Relaxed structures from a DFT study of Ga on Sr's site in SrBi2Ta2O9 (Cmc21)

They can include metastable forms and reference structures, such as a clean host or a free molecule. Learned potentials proposed many of the starting structures, and made any amorphous part.

A periodic cell (Bi16GaO72Sr7Ta16, net moment 1 μB), relaxed in DD-RSH-CAM with forces of up to 0.16 eV/Å left:
112
Lattice="0 0 -11.1166 0 11.1055 -5.5583 12.5713 -2.7764 0" pbc="T T T"
O 10.499 8.448 -15.613
O 1.668 8.364 -15.467
O 6.212 8.494 -15.14
O 8.668 4.518 -14.159
O 3.882 7.286 -14.178
O 12.558 3.937 -14.142
Ta 10.5 4.157 -14.01
Ta 2.054 6.933 -14.02
Sr 0.001 9.653 -13.977
Bi 4.987 3.942 -13.387
Bi 7.526 6.708 -13.411
Bi 5.024 9.508 -13.406
O 10.557 8.246 -12.787
O 10.515 2.723 -12.745
O 2.037 5.511 -12.734
O 10.882 5.492 -12.665
O 1.679 8.278 -12.673
O 6.195 8.105 -12.354
O 6.213 2.568 -12.339
O 6.333 5.34 -12.334
O 8.68 1.024 -11.396
O 3.882 3.8 -11.382
O 8.674 6.564 -11.392
O 3.886 9.343 -11.384
O 12.562 1.64 -11.306
O 12.562 7.141 -11.324
Ta 10.53 1.329 -11.241
Ta 2.031 4.11 -11.23
Sr 0.003 6.924 -11.23
Ta 10.504 6.929 -11.23
Ta 2.054 9.712 -11.231
Ga 12.392 -1.895 -10.722
Bi 7.498 -1.223 -10.673
Bi 5.048 1.57 -10.651
Bi 5.018 7.127 -10.651
Bi 7.54 4.345 -10.632
O 2.182 0.039 -9.965
O 10.496 2.836 -9.966
O 2.051 5.613 -9.956
O 10.491 8.389 -9.999
O 10.88 5.596 -9.876
O 1.672 8.365 -9.882
O 10.814 0.059 -9.834
O 1.757 2.839 -9.834
O 6.343 0.166 -9.585
O 6.226 2.945 -9.57
O 6.343 5.73 -9.578
O 6.225 8.482 -9.566
O 0.003 1.065 -8.809
O 12.555 3.934 -8.553
O 8.682 4.548 -8.579
O 3.875 7.336 -8.566
O 8.624 -1.092 -8.534
Ta 2.123 1.39 -8.48
O 3.935 1.726 -8.522
Ta 10.507 4.144 -8.481
Sr 0.003 4.164 -8.477
Ta 2.05 6.942 -8.466
Ta 10.428 -1.378 -8.45
Sr 0.002 9.734 -8.447
Bi 7.506 6.726 -7.891
Bi 5.028 9.495 -7.891
Bi 7.513 1.183 -7.84
Bi 5.015 3.943 -7.838
O 1.994 -0.056 -7.193
O 10.498 2.706 -7.193
O 2.043 5.494 -7.184
O 10.453 8.203 -7.248
O 10.931 -0.091 -7.12
O 1.62 2.691 -7.124
O 10.922 5.52 -7.078
O 1.622 8.3 -7.086
O 6.335 -0.205 -6.789
O 6.228 2.587 -6.775
O 6.325 5.363 -6.79
O 6.23 8.151 -6.796
O 8.688 0.963 -5.834
O 12.556 1.607 -5.8
O 3.865 3.754 -5.844
O 8.629 6.57 -5.774
O 3.923 9.313 -5.812
Ta 10.519 1.361 -5.674
Ta 2.036 4.124 -5.686
Sr 0.002 6.897 -5.671
Ta 10.431 6.886 -5.716
Ta 2.123 9.7 -5.69
O 0.005 10.132 -5.667
Sr 0.003 1.345 -5.642
Bi 7.564 -1.187 -5.053
Bi 7.503 4.322 -5.061
Bi 5.018 7.114 -5.078
Bi 4.993 1.555 -5.031
O 2.061 0.044 -4.417
O 10.497 2.809 -4.415
O 2.04 5.57 -4.406
O 10.898 0.028 -4.336
O 1.661 2.797 -4.341
O 10.881 5.606 -4.338
O 6.334 0.152 -3.995
O 6.203 2.935 -4.001
O 6.317 5.708 -4.002
O 12.565 -1.637 -3.065
O 8.693 -1.01 -3.051
O 3.867 1.749 -3.048
Ta 10.534 -1.388 -2.865
Ta 2.021 1.39 -2.851
Sr -0.001 4.163 -2.872
Bi 7.574 1.172 -2.275
O 2.115 -0.11 -1.665
O 10.849 -0.016 -1.576
O 1.717 2.779 -1.584
O 6.346 -0.194 -1.227

A periodic cell (Bi16GaO72Sr7Ta16, charge -1), relaxed in DD-RSH-CAM with forces of up to 0.13 eV/Å left:
112
Lattice="0 0 -11.1166 0 11.1055 -5.5583 12.5713 -2.7764 0" pbc="T T T"
O 10.457 8.338 -15.482
O 1.684 8.356 -15.456
O 6.216 8.526 -15.133
O 8.677 4.548 -14.15
O 0.002 6.705 -14.124
O 3.896 7.325 -14.149
Ta 10.513 4.183 -14.028
Ta 2.061 6.96 -14.028
Sr 0 9.737 -14.033
Bi 5.01 3.95 -13.405
Bi 7.551 6.728 -13.414
Bi 5.023 9.509 -13.403
O 10.506 2.744 -12.743
O 2.067 5.519 -12.743
O 10.908 5.523 -12.679
O 1.666 8.299 -12.678
O 10.505 8.284 -12.738
O 6.213 2.575 -12.353
O 6.353 5.352 -12.356
O 6.22 8.128 -12.354
O 8.68 1.007 -11.373
O 3.891 3.779 -11.375
O 8.684 6.544 -11.383
O 3.89 9.323 -11.381
Ta 10.522 1.369 -11.251
Ta 2.05 4.146 -11.251
O 0.001 4.427 -11.336
O 0.002 9.956 -11.337
Ga -0.001 1.395 -11.18
Sr 0.001 6.935 -11.245
Ta 10.512 6.945 -11.248
Ta 2.061 9.723 -11.247
Bi 7.548 -1.177 -10.625
Bi 5.016 1.601 -10.623
Bi 7.549 4.372 -10.631
Bi 5.026 7.146 -10.629
O 10.5 2.831 -9.975
O 2.074 5.611 -9.978
O 10.487 8.376 -9.972
O 2.12 0.011 -9.926
O 10.872 0.061 -9.867
O 1.7 2.84 -9.865
O 10.907 5.592 -9.896
O 1.668 8.37 -9.894
O 6.349 0.194 -9.57
O 6.219 2.971 -9.573
O 6.357 5.747 -9.576
O 6.223 8.521 -9.574
O 8.678 -0.999 -8.585
O 3.896 1.778 -8.587
O 8.682 4.549 -8.602
O 0.002 6.696 -8.575
O 3.894 7.326 -8.599
Ta 10.514 -1.375 -8.479
O 0.003 1.157 -8.507
Ta 2.057 1.403 -8.479
Sr 0.003 4.179 -8.46
Ta 10.517 4.179 -8.476
Ta 2.058 6.953 -8.476
Sr 0.001 9.745 -8.447
Bi 7.551 1.178 -7.842
Bi 5.022 3.952 -7.847
Bi 7.563 6.728 -7.846
Bi 5.016 9.505 -7.843
O 2.071 -0.046 -7.182
O 10.507 2.723 -7.197
O 2.069 5.497 -7.198
O 10.478 8.243 -7.22
O 10.895 -0.035 -7.112
O 1.679 2.739 -7.109
O 10.903 5.501 -7.12
O 1.672 8.275 -7.119
O 6.354 -0.198 -6.79
O 6.219 2.582 -6.789
O 6.358 5.355 -6.794
O 6.22 8.128 -6.79
O 8.678 1.015 -5.819
O 3.896 3.789 -5.82
O 0.001 4.404 -5.784
O 8.693 6.533 -5.831
O 3.881 9.31 -5.834
O 0.002 9.864 -5.768
Sr 0 1.379 -5.688
Ta 10.513 1.378 -5.692
Ta 2.061 4.155 -5.691
Sr 0.002 6.936 -5.679
Ta 10.525 6.948 -5.693
Ta 2.046 9.726 -5.693
Bi 7.561 -1.187 -5.056
Bi 5.015 1.585 -5.059
Bi 7.546 4.374 -5.074
Bi 5.02 7.152 -5.075
O 2.083 0.05 -4.416
O 10.503 2.823 -4.406
O 2.071 5.601 -4.408
O 10.895 0.037 -4.348
O 1.679 2.815 -4.346
O 10.892 5.578 -4.341
O 6.357 0.193 -4.011
O 6.214 2.969 -4.011
O 6.354 5.75 -4.019
O 0 1.154 -3.088
O 8.692 -1.009 -3.046
O 3.881 1.765 -3.045
Ta 10.534 -1.372 -2.892
Ta 2.039 1.405 -2.892
Sr -0.001 4.184 -2.902
Bi 7.555 1.175 -2.285
O 2.094 -0.088 -1.664
O 10.862 0.01 -1.599
O 1.709 2.786 -1.599
O 6.358 -0.202 -1.23

A periodic cell (Bi16GaO72Sr7Ta16, net moment 1 μB), relaxed in DD-RSH-CAM with forces of up to 0.13 eV/Å left:
112
Lattice="0 0 -11.1166 0 11.1055 -5.5583 12.5713 -2.7764 0" pbc="T T T"
O 10.446 8.313 -15.453
O 1.679 8.338 -15.439
O 6.225 8.515 -15.111
O 8.677 4.54 -14.141
O 0.003 6.701 -14.075
O 3.9 7.316 -14.134
Ta 10.508 4.204 -14.049
Ta 2.067 6.981 -14.048
Sr 0.002 9.724 -14.02
Bi 5.045 3.954 -13.446
Bi 7.544 6.736 -13.407
Bi 5.036 9.512 -13.399
O 10.491 2.698 -12.74
O 2.081 5.473 -12.743
O 10.891 5.508 -12.663
O 1.685 8.284 -12.662
O 10.476 8.292 -12.728
O 1.527 2.688 -12.613
O 6.214 2.584 -12.357
O 6.353 5.361 -12.345
O 6.237 8.143 -12.336
O 8.701 0.946 -11.354
O 3.867 3.719 -11.366
O 8.677 6.553 -11.369
O 3.899 9.336 -11.369
Ta 10.481 1.436 -11.264
Ta 2.09 4.213 -11.265
O 0 4.385 -11.341
O 0.002 9.951 -11.337
Ga 0.001 2.111 -11.233
Ta 10.502 6.939 -11.243
Sr 0.002 6.958 -11.237
Ta 2.074 9.717 -11.243
Bi 7.55 -1.177 -10.626
Bi 5.02 1.595 -10.636
Bi 7.538 4.383 -10.633
Bi 5.042 7.161 -10.618
O 11.063 -0.022 -9.968
O 1.509 2.756 -9.967
O 10.479 8.368 -9.953
O 2.122 -0.014 -9.896
O 10.491 2.786 -9.943
O 2.087 5.564 -9.945
O 10.893 5.579 -9.896
O 1.686 8.357 -9.895
O 6.351 0.19 -9.555
O 6.21 2.974 -9.571
O 6.354 5.746 -9.562
O 6.226 8.536 -9.56
O 3.835 1.853 -8.651
O 8.736 -0.921 -8.647
O 8.683 4.546 -8.585
O 0.005 6.697 -8.593
O 3.895 7.319 -8.583
Ta 10.552 -1.389 -8.483
Ta 2.021 1.389 -8.484
O -0.001 1.113 -8.439
Sr 0.001 4.211 -8.429
Ta 10.513 4.197 -8.442
Ta 2.062 6.971 -8.441
Sr 0.002 9.723 -8.445
Bi 7.551 1.18 -7.85
Bi 5.02 3.961 -7.863
Bi 7.571 6.733 -7.824
Bi 4.997 9.498 -7.814
O 2.097 -0.037 -7.171
O 10.523 2.731 -7.176
O 2.059 5.503 -7.177
O 10.467 8.219 -7.216
O 10.894 -0.019 -7.126
O 1.678 2.755 -7.125
O 10.911 5.495 -7.112
O 1.667 8.27 -7.11
O 6.376 -0.206 -6.781
O 6.18 2.561 -6.793
O 6.366 5.352 -6.783
O 6.221 8.131 -6.77
O 8.68 1.016 -5.809
O 3.892 3.772 -5.803
O 0.003 4.396 -5.769
O 8.713 6.508 -5.821
O 3.861 9.297 -5.82
O 0 9.835 -5.758
Sr -0.001 1.377 -5.694
Ta 10.511 1.368 -5.685
Ta 2.061 4.143 -5.684
Sr 0.002 6.935 -5.671
Ta 10.551 6.979 -5.682
Ta 2.024 9.756 -5.682
Bi 7.554 -1.179 -5.056
Bi 5.007 1.613 -5.077
Bi 7.565 4.394 -5.087
Bi 5.02 7.157 -5.071
O 2.09 0.043 -4.396
O 10.524 2.812 -4.387
O 2.056 5.589 -4.389
O 10.897 0.035 -4.325
O 1.671 2.813 -4.323
O 10.897 5.56 -4.323
O 6.362 0.213 -4.007
O 6.21 2.969 -4.003
O 6.356 5.738 -4.008
O 12.569 -1.668 -3.105
O 8.729 -0.967 -3.001
O 3.837 1.816 -3.001
Ta 10.55 -1.399 -2.888
Ta 2.021 1.378 -2.888
Sr 12.57 1.433 -2.943
Bi 7.525 1.172 -2.324
O 2.101 -0.111 -1.66
O 11.037 -0.085 -1.498
O 6.344 -0.191 -1.23
